Computed values

Within PET-OMat-S (machine-learned potential), TiTaRu<sub>2</sub> (Cmcm) is found to have an E<sub>form</sub> of -0.53 eV per atom.
Bi2O2Te (I4/mmm) (+2% uniaxial strain along [001]) was studied in DFT-PBEsol, where its electronic density of states near the Fermi level (within about 0.2 eV) equals 0.068 states/eV per atom, its strain energy equals 1.960 meV atom⁻¹ and its uniaxial stress σ (positive in tension) equals 1.575 GPa.
Within r2SCAN+D3(BJ), Te<sub>2</sub>Se (R3m) (at 1 GPa) is found to have a mean atomic volume of 29.8 Å³/atom.
In<sub>2</sub>MnSnS<sub>4</sub> (I-42m) was studied in N12, where its maximum local spin moment equals 4.040 Bohr magnetons.
Within DFT (LDA), Rh2Cu3 (R-3m) is found to have an electronic density of states near the Fermi level (within about 0.2 eV) of 1.567 states/eV per atom and a maximum local spin moment of 0.002 Bohr magnetons.
Ca<sub>4</sub>NSbTe (Cmcm) was studied in PET-OMat-S (machine-learned potential), where its E<sub>form</sub> equals -1.25 eV per atom.
Within hybrid DFT (HSE06), CsRbK<sub>2</sub>Br<sub>4</sub> (P2/m) is found to have a mean atomic volume of 41.4 Å³/atom.
Within DFT-PBEsol, CoGeSTe (Cm) is found to have a mean bond length between the Co site and its 6 nearest neighbours of 2.484 angstrom.
SrRhSi<sub>6</sub> (P4/mmm) was studied in HSE12s, where its electronic density of states near the Fermi level (within about 0.2 eV) equals 0.152 states/eV per atom.
K<sub>2</sub>PdH<sub>6</sub> (Fm-3m) was studied in DFT (r2SCAN) (remark: without LO-TO splitting), where its highest phonon wavenumber at q = 0 (without LO–TO splitting) equals 1976 cm-1.
LuMgNO (P4/mmm) (+1% biaxial strain in the (110) plane) was studied in DFT (r2SCAN), where its lowest zone-center optical phonon frequency (negative if imaginary) equals 94.96 cm-1.
barium zinc oxide (Cmcm) (+2% biaxial strain in the (010) plane) was studied in rigid-ion Morse (force field), where its strain energy equals 4.571 meV atom⁻¹ and its half-trace of the in-plane stress tensor (compression negative) equals 2.317 GPa.
Pt2Al3 (I4/mmm) was studied in hybrid DFT (HSE06), where its mean atomic volume equals 14.7 Å³/atom.
Within DFT-PBEsol, t-lanthanum orthovanadate (+2% uniaxial strain along [001]) is found to have a mean atomic volume of 15.0 Å³/atom. As measured, unstrained LaVO4 (P21/c) has a volume of 13.91 Å³/atom (diffraction).
Within HISS, Ta<sub>3</sub>Tl (P4/mmm) is found to have an electronic density of states near the Fermi level (within about 0.2 eV) of 0.383 states/eV per atom and a mean magnitude of the group velocity on the Fermi surface of 4.585 10⁵ m/s.
LiTaRuGe (F-43m) (on the lattice of LiTaRuSn) was studied in DFT-PBEsol, where its computed smallest valence-to-conduction band gap at the same k-point equals 1.531 eV.